Crystal	Symmetry	System	Theory	Remark	Result	experiment
BiGa<sub>2</sub>AlN<sub>4</sub>	Ama2	-	MACE-MPA-0 (machine-learned potential)	-	B<sub>0</sub> 145 GPa	-
B6As	R-3m	+0.75% shear strain between [0001] and [11-20]	DFT (PBEsol)	doubtful	hole effective mass (harmonic mean over directions) 0.749 m0	-
OsSbP	Pmn2<sub>1</sub>	-	DFT (PBEsol)	-	polycrystalline shear modulus in the Voigt-Reuss-Hill approximation 117.3 GPa; VRH Young's modulus 288.6 GPa; Poisson's ratio ν<sub>H</sub> in the Hill approximation 0.230; longitudinal sound velocity v<sub>l</sub> (polycrystalline) 5.602 km s⁻¹; transverse wave speed c<sub>T</sub> in a polycrystalline solid 3.316 km s⁻¹	-
MgInGaSiO<sub>6</sub>	R3	-	vdW-DF-cx	-	hole effective mass (harmonic mean over directions) 1.742 m0	-
La<sub>3</sub>Al<sub>15</sub>Ge<sub>5</sub>O<sub>37</sub>	Cc	-	DFT (PBEsol)	doubtful: the cell isn't fully relaxed	mean atomic volume 10.3 Å^3/atom	-
PbSrTi<sub>2</sub>O<sub>6</sub>	P4/mmm	-	PBE0	-	calculated band gap 3.97 eV	Pb0.5Sr0.5TiO3 (alloy): optical gap 3.55 eV (film)
MnIrO<sub>4</sub>	P2<sub>1</sub>	cell parameters taken from MnCoO<sub>4</sub>	HSE06+D3(BJ)	doubtful	net spin moment 0.33 μB per atom	-
sylvite (KCl)	-	-	WC	-	mean atomic volume 30.7 Å^3/atom	volume 31.08 Å³/atom (298 K, diffraction)